PbReO4Cl (space group Pmn21, No. 31)
functional: r2SCAN meta-GGA
cell volume per atom: 17 Å³ per atom
lab value: volume = 17.10 Å³/atom (173 K, diffraction)

BaNd2PtO5 (space group P4/mbm, No. 127)
functional: HSE06 hybrid DFT
crystallographic density D_x: 8.58 g/cm³
energy above the convex hull of competing phases: -31 meV/atom

α-TeO2
functional: diffusion Monte Carlo on cohesion (with LDA's fixed nodes)
diffusion Monte Carlo cohesive energy: 3.51 eV/atom
lab value: cohesive energy = 241.8 kcal/mol

TbAgTe2 (space group P-421m, No. 113)
functional: r2SCAN+rVV10
heat of formation: -1.1 eV/atom

RbBiF4 (space group I41/amd, No. 141)
functional: HSE06 hybrid DFT
calculated min. direct gap: 6.17 eV

LuCuTe2 (space group P3m1, No. 156)
functional: vdW-DF-cx
heat of formation: -0.8 eV/atom

Hg2P2Se6 (space group C2/c, No. 15)
functional: HSE06+D3
cell volume per atom: 24 Å³ per atom
lab value: volume = 25.06 Å³/atom (diffraction)

Rb3FeSe2I2 (space group I-4m2, No. 119)
functional: r2SCAN+rVV10
cell volume per atom: 33 Å³ per atom